DFT-PBEsol gives SrMg2H6 (P4/mmm) (at 12 GPa) a V/N of 10.3 Å^3/atom.
In experiments on Ti3O (P-31c), the volume is 13.72 Å³/atom (diffraction). r²SCAN+D3(BJ)-ATM predicts that Ti3O (R-3c) has a V/N of 13.4 Å^3/atom.
Measurements on Hf3N4 (I-43d) find a volume of 10.75 Å³/atom (diffraction). DFT-PBEsol gives Hf3N4 (Fd-3m) a V/N of 13.0 Å^3/atom.
SevenNet-l3i5+D3(BJ) (machine-learned potential) gives NbOIBr2 (C2) a V/N of 27.7 Å^3/atom.
Experiment gives unstrained CuAlSe2 (I-42d) a volume of 21.54 Å³/atom (diffraction). LC-ωPBE gives chalcopyrite CuAlSe2 (+0.75% uniaxial strain along [110]) a V/N of 21.2 Å^3/atom.
DFT-PBEsol gives GaAlIn2PAs3 (Pmm2) a V/N of 24.6 Å^3/atom.
DFT-PBEsol predicts that In6Al2Sb5As3 (Cm) has a V/N of 30.6 Å^3/atom.
LAK predicts that Al3N2P (P31m) has a V/N of 13.4 Å^3/atom.
MACE-MPA-0 (machine-learned potential) predicts that LiSrZnF6 (P312) (-0.75% biaxial strain in the (0001) plane) has a V/N of 14.1 Å^3/atom.
DFT-PBEsol gives Z-phase TaCrN (P4/nmm) (-1.5% biaxial strain in the (001) plane) a V/N of 10.6 Å^3/atom.
DFT-HSE06 predicts that Ti3TaNi2 (Fmm2) has a V/N of 14.7 Å^3/atom.
DFT-r2SCAN gives RbRhTe2 (R-3m) a V/N of 29.5 Å^3/atom.
In the lab, unstrained LaNi2P2 (I4/mmm) shows a volume of 15.47 Å³/atom (diffraction). r²SCAN+SOC gives LaNi2P2 (I4/mmm) (+2% biaxial strain in the (001) plane) a V/N of 15.7 Å^3/atom.
DFT-PBEsol predicts that TiTaNi (Fmmm) has a V/N of 14.7 Å^3/atom.
DFT (LDA) gives SrScPt2Zn (F222) a V/N of 20.1 Å^3/atom.
vdW-DF3-opt1 predicts that BaO (P63/mmc) has a V/N of 24.6 Å^3/atom.
DFT-PBEsol predicts that Ti4NbV3Si4 (I-42m) has a V/N of 14.6 Å^3/atom.
r²SCAN+D4 gives Mg2Al2Se5 (P-3m1) a V/N of 23.1 Å^3/atom.
PET-OMat-S (machine-learned potential) predicts that GaAlSb2 (Pmn21) has a V/N of 30.1 Å^3/atom.
DFT-PBEsol predicts that LiAgB2Te4 (I-4) has a V/N of 23.1 Å^3/atom.
r²SCAN+SOC gives Sr2MgSb2 (Cmc21) (-0.8% uniaxial strain along [001]) a V/N of 34.2 Å^3/atom.
DFT-PBEsol gives RbBeCl3 (Cmc21) a V/N of 27.0 Å^3/atom.
Experiment gives unstrained SrO2 (I4/mmm) a volume of 13.76 Å³/atom (diffraction). SevenNet-l3i5 (machine-learned potential) predicts that SrO2 (Cmcm) (-3% uniaxial strain along [100]) has a V/N of 17.4 Å^3/atom.
SG4 predicts that V3In (Pm-3n) (at 6 GPa) has a V/N of 14.3 Å^3/atom.
SCAN+rVV10 predicts that VMoN2 (P-3m1) has a V/N of 9.2 Å^3/atom.
DFT (LDA) predicts that YNiB2 (Amm2) (+2.25% uniaxial strain along [100]) has a V/N of 13.1 Å^3/atom.
DFT-PBEsol gives LiTi2IO6 (R3) a V/N of 11.1 Å^3/atom.
SevenNet-l3i5 (machine-learned potential) predicts that Cd4SSe2Te (Cmmm) has a V/N of 24.2 Å^3/atom.
DFT-r2SCAN gives GaAl4As3Bi2 (R3m) a V/N of 26.3 Å^3/atom.
DFT-HSE06 gives HfScSi (Ima2) a V/N of 19.3 Å^3/atom.
DFT-HSE06 gives Mg2CoZn2Cu (C2/m) a V/N of 14.8 Å^3/atom.
DFT-r2SCAN predicts that CaZrN2 (R-3m) (+0.5% biaxial strain in the (0001) plane) has a V/N of 13.4 Å^3/atom.